Calculated properties

1. Ba2ZrTiO6 (Amm2, #38), -3% biaxial strain in the (001) plane: DFT-PBEsol mh* (harmonic average over directions) 1.425 m₀, mean in-plane stress σ∥ (positive = tensile) -10.43 GPa
2. Ti7CN6 (R-3m, #166): DFT-PBE lattice parameter a 3.013 angstrom, unit cell dimension c 51.68 angstrom, density ρ 5.285 g/cm³, average distance from each atom to its closest neighbor 2.125 angstrom, distance from nitrogen to the closest atom in its first coordination shell 2.123 angstrom, longest N bond length in the first coordination shell 2.158 angstrom
3. NbW6MoPt4 (Pm, #6): SevenNet-l3i5 (machine-learned potential) (remark: without LO-TO splitting) highest Γ-point phonon frequency 187 1/cm
4. Eu2SnTiO6 (P4/mmm): DFT-PBEsol (remark: doubtful) electronic DOS in a window of about ±0.2 eV centered on the Fermi energy 0.461 states/eV per atom, spin polarisation of the electronic states near the Fermi level 86.88 %
5. BaSrTi2O6 (Amm2, #38): DFT-PBE lattice parameter a 7.913 angstrom, b lattice parameter 5.677 angstrom, unit cell dimension c 5.709 angstrom, density ρ 5.396 g/cm³, average distance from each atom to its closest neighbor 2.063 angstrom
6. KMgYN2 (P-4m2), at 3 GPa: DFT-PBEsol volume per atom 19.7 Å³/atom
7. M'-YTaO4 (P2/c), -1% biaxial strain in the (100) plane: DFT-PBEsol mh* (harmonic average over directions) 1.808 m₀, strain energy Es 2.378 meV per atom, mean in-plane stress σ∥ (positive = tensile) -2.846 GPa
8. theta-TaN (P-6m2, #187): DFT-PBEsol elastic stiffness constant C33 858.0 GPa, elastic stiffness constant C44 255.3 GPa
9. Li3TiFe4O8 (P-1, #2): PBE+U largest atomic spin magnetic moment 4.230 μ_B
10. Sc7Cl10 (C2/m, #12), -1.5% biaxial strain in the (001) plane: DFT (r2SCAN) electronic DOS in a window of about ±0.4 eV centered on the Fermi energy 0.443 states/eV per atom
11. WS3 (P-421m): DFT-PBEsol (remark: doubtful: it includes the strain energy of another functional's geometry) energy per atom referenced to the P6/mmm structure -59.09 meV per atom
12. MgZnO2 (Pmc21), -0.8% uniaxial strain along [100]: HSE06@PBE calculated Eg^dir 3.885 eV [experiment: MgZnO2 (alloy, P63mc): band gap = 4.5 eV (film)]
13. Ag3MnF6 (R-3, #148): DFT (r2SCAN) magnetization M 0.40 Bohr magnetons per atom
14. K2AgInF6 (Fm-3m): PET-OMat-S+D3(BJ) (machine-learned potential) polycrystalline P-wave velocity 3.876 km s⁻¹, S-wave velocity of the polycrystalline material 1.521 km s⁻¹, Debye temperature (elastic) 196.5 K
15. ZnSiS3 (R3c, #161), +2% uniaxial strain along [0001], other dimensions held: PET-OMat-S (machine-learned potential) strain energy Es 2.619 meV per atom, uniaxial stress (tension positive) 2.286 GPa
16. GeFe2O4 (Fd-3m), -0.8% uniaxial strain along [111]: CHGNet 0.3.0 (machine-learned potential) volume per atom 11.0 Å³/atom [experiment: unstrained GeFe2O4 (Fd-3m): volume = 10.63 Å³/atom (diffraction)]
17. LiAgTaNbO6 (R3), +2% uniaxial strain along [1-100]: DFT-PBEsol strain energy Es 1.988 meV per atom, uniaxial stress (tension positive) 2.973 GPa
18. Sr2HfTiO6 (Amm2, #38), -0.75% biaxial strain in the (001) plane: DFT-PBE (remark: doubtful) mh* (harmonic average over directions) 1.301 m₀
19. Na6Co2O5 (P42/mnm, #136): PBE+U volume per atom 15.2 Å³/atom
20. ScIn3O6 (Cm), on the lattice of ScGa3O6: DFT-PBEsol average distance from each atom to its closest neighbor 2.006 angstrom, average first-shell bond length around the In site 2.064 angstrom
21. Li3CuB4C4 (P2/m): AM05 (remark: doubtful: it includes the strain energy of another functional's geometry) ΔEf -0.20 eV atom⁻¹
22. K3B2Nb3O12 (P31m, #157), +1.6% biaxial strain in the (0001) plane: DFT-PBEsol calculated bandgap 2.04 eV
23. NaLiLa2Sn4O12 (Pm): DFT-PBEsol volume per atom 12.8 Å³/atom
24. ScTaO4 (Cmc21, #36), at 6 GPa: DFT-PBEsol longest O bond length in the first coordination shell 2.167 angstrom, (V − V0)/V0 -5.468 %
25. Co3Cu2 (Immm): MACE-MPA-0 (machine-learned potential) volume per atom 11.3 Å³/atom
26. AlNbP2I2 (P2/m, #10): PBE+D3(BJ) volume per atom 23.6 Å³/atom
27. Mg3Zn4O7 (R3m, #160), R3m order with 14% unlike pairs: DFT-PBE E − E(R3m order, 29% unlike pairs) 3.354 meV per atom
28. GaAlNP (P3m1, #156): DFT-PBEsol lowest ω_opt(Γ) (< 0 if imaginary) 115.4 1/cm
29. Mg4VN4 (P-43m, #215): hybrid DFT (HSE06) (remark: doubtful: the run may have ended in a false, metastable or unconverged electronic or spin state) calculated bandgap 0.00 eV
30. Ge5SiN8 (Pm, #6), at 10 GPa: HSE06@PBE calculated Eg^dir 4.128 eV
31. InAl3N4 (Cm), +1% uniaxial strain along [001], other dimensions held: HSE06@PBE calculated Eg^dir 3.410 eV
32. TaZrTi2Si4 (Pmmm, #47): WC volume per atom 15.5 Å³/atom